DFT results

[PBE+U] La2CoVO6 in P21/c, #14: formation energy per atom = -3.0 eV atom⁻¹
[r²SCAN] Pt4SiGe3 in Pm: mean atomic volume = 16 Å³/atom
[SevenNet-l3i5 (machine-learned potential)] CoRh2NiAl4 in I4mm, #107: arithmetic mean of the Voigt and Reuss shear moduli = 52.26 GPa, Young's modulus (Voigt–Reuss–Hill average) = 142.8 GPa, C11 = 263.8 GPa, C12 = 109.6 GPa, C13 = 156.7 GPa, C33 = 223.2 GPa
[GFN1-xTB (tight binding)] ZrTi6N7 in C2/m, #12: lowest zone-centre optic mode frequency (negative when imaginary) = 126.7 1/cm
[PET-MAD-S 1.6 (machine-learned potential)] SnSi4C5 in R3m: mean atomic volume = 11 Å³/atom
[PBE] MgZnTe2 in Cmmm: theoretical density = 4.272 g cm⁻³, ⟨d_NN⟩ = 2.709 Å, lattice parameter a = 10.79 Å, b lattice parameter = 11.06 Å, unit-cell edge length c = 4.492 Å, avg. NN distance at the Te site (4 neighbors) = 2.750 Å
[PBEsol] Mg4GeSiO8 in P3m1, #156, +0.8% uniaxial strain along [0001]: hole eff. mass (directional harmonic avg.) = 3.663 m_e, E(ε) − E(0) = 0.589 meV/atom, uniaxial stress (+ tensile, − compressive) = 2.395 GPa
[PET-OMat-S (machine-learned potential)] NiCuZn2 in Pmmm, #47, +1.2% biaxial strain in the (010) plane: mean atomic volume = 13 Å³/atom
[rev-vdW-DF2] PtSnWS6 in P3m1, #156: mean atomic volume = 20 Å³/atom
[LAK] Sn3Se5S, sheet, +1% biaxial strain in its plane (remark: doubtful): ionization energy = 6.6 eV
[SevenNet-l3i5 (machine-learned potential)] insizwaite (PtBi2): mean atomic volume = 27 Å³/atom; vs experiment: volume = 25.09 Å³/atom (diffraction)
[HSE06] GaAs: calculated electronic band gap = 1.0 eV; vs experiment: band gap = 1.5 eV (zincblende)
[PBEsol] MnFe2Al in I4/mmm, #139: highest spin magnetic moment among all atomic sites = 2.074 μB
[HSE06@PBE] rutile ZnF2 in P42/mnm, +3% uniaxial strain along [001]: calculated minimum direct energy gap = 5.910 eV; vs experiment: unstrained ZnF2 (P42/mnm): band gap = 7.0 eV
[LDA] AgIn in Pm, -1.6% biaxial strain in the (001) plane: calculated electronic band gap = 0.0 eV
[LDA] CuV2Se4 in Fd-3m, #227 (remark: not the ground state): mean atomic volume = 19 Å³/atom